Computed values

| compound | space group | system | theory | volume per atom [Å^3/atom] | lab value |
|---|---|---|---|---|---|
| Ag5NiSn2 | Pmm2, no. 25 | -1% uniaxial deformation along [100] | DFT-LDA | 17 | - |
| SrIBr | P4/nmm, no. 129 | external pressure of 0.5 GPa | DFT (PBE) | 38 | - |
| Si3Ge8C | Pm | - | GFN1-xTB (tight binding) | 21 | - |
| Cs2SiCl2F4 | I4/mmm, no. 139 | (110)-plane biaxial strain: -1% | r2SCAN meta-GGA | 22 | - |
| TiNb2N3 | P-3m1 | - | PET-OMat-S (machine-learned potential) | 11 | - |
| InAlSb2 | P3m1, no. 156 | - | r2SCAN meta-GGA | 32 | - |
| Ga3Al3NP5 | Pmm2, no. 25 | - | PET-OMAD-S (machine-learned potential) | 19 | - |
| TiO2(B) | - | (001)-plane biaxial strain: -1.6% | Buckingham (force field) | 12 | unstrained TiO2 (P42/mnm): volume 10.38 Å³/atom (diffraction) |
| zinc blende ZnSe | F-43m, no. 216 | - | PET-OMat-S+D3(BJ) (machine-learned potential) | 23 | volume 22.76 Å³/atom (diffraction) |
| NaLaSn2O6 | P4/mmm | - | MACE-MPA-0 (machine-learned potential) | 14 | - |
| Li2PdH4 | I4/mmm, no. 139 | (001)-plane biaxial strain: +1.5% | r2SCAN meta-GGA | 10 | - |
| Sn2GeSi | Pmm2 | +2% biaxial strain in the (001) plane | DFT (PBE) | 30 | - |
| Li2SiO3 | Cmc21, no. 36 | - | rigid-ion Morse (force field) | 10 | volume 9.83 Å³/atom (298 K, diffraction) |
| InGa2AlO6 | R3, no. 146 | (0001)-plane biaxial strain: -1% | DFT (PBE) | 10 | - |
| Li2NbBiO6 | R3 | +1.2% biaxial strain in the (0001) plane | DFT (PBE) | 13 | - |
| BaSrTi2O6 | R3m, no. 160 | - | r2SCAN+D3(BJ)-ATM | 12 | - |
| B1 NaBr | - | - | DFT (PBEsol) | 26 | volume 26.64 Å³/atom (diffraction) |
| TaNb3As2Sb2 | Pmm2, no. 25 | - | DFT-LDA | 19 | - |
| Zr3MoC4 | C2/m, no. 12 | - | r2SCAN meta-GGA | 12 | - |
| LaYS3 | P3m1, no. 156 | - | DFT-LDA | 24 | - |
| Zr2I3Br3 | Pm, no. 6 | external pressure of 1.5 GPa | DFT-LDA | 30 | - |
| In6GeS | P-6m2, no. 187 | external pressure of 2 GPa | MACE-MPA-0 (machine-learned potential) | 29 | - |
| W2SSe3 | P-3m1, no. 164 | P-3m1 chemical order, 20% hetero-pairs | PBE+D3(BJ) | 19 | - |
| AgCuCd | Imma, no. 74 | +1.5% uniaxial deformation along [001] | DFT (PBEsol) | 16 | - |